Simulation summary

formula & space group & case & experiment & functional & remark & result \\
\hline
Al3PAs2 & P6_3mc & - & - & vdW-DF-cx & - & electron effective mass m* 0.38 m_0 \\
Co2Ge3 & C2/c & - & - & HSE & - & density of states within about 0.2 eV of the Fermi energy 0.225 states/eV per atom \\
delafossite AgInO2 & R-3m & Ga substituting for Ag, 1 in 7 & AgInO2 (R-3m): optical gap = 2.1 eV (from a Tauc plot, at an unstated temperature, by diffuse reflectance, on a powder) & WC & - & calculated widest band gap in the vicinity of the Fermi level 0.300 eV; calculated highest occupied to lowest unoccupied eigenvalue gap 0.300 eV \\
Ti3ZnN & Cmcm & P substitutional on N (P_N), 1-in-6 replacement & - & HISS & - & density of states within about 0.4 eV of the Fermi energy 0.377 states/eV per atom \\
ZrTiGe2O8(010) surface & Cmm2 & film thickness 9.8 Å & - & HSE & - & nearest-neighbor distance averaged over all atoms 1.858 angstrom; extent of the slab's atomic coordinates along the surface normal 8.877 angstrom; smallest interatomic separation 1.777 angstrom \\
Ag9Zn2Ga & P4/mmm & Cd substitutional on Zn (Cd_Zn), 1-in-4 replacement & - & r²SCAN & - & mean dopant–neighbour distance over the 12 closest atoms 2.907 angstrom; relative variation of the volume per atom 1.522 % \\
In8TeS2Se5 & P3m1 & neutral vacancy on the In sublattice (V_In) (site 7 of 8), calculated in a cell of 48 atoms & - & r2SCAN+D3(BJ) & doubtful & calculated widest band gap in the vicinity of the Fermi level 0.227 eV \\
MoGeO2(11-20) surface & R-3m & film thickness 8.4 Å & - & r²SCAN & - & nearest-neighbor distance averaged over all atoms 2.046 angstrom; extent of the slab's atomic coordinates along the surface normal 7.252 angstrom; smallest interatomic separation 1.959 angstrom \\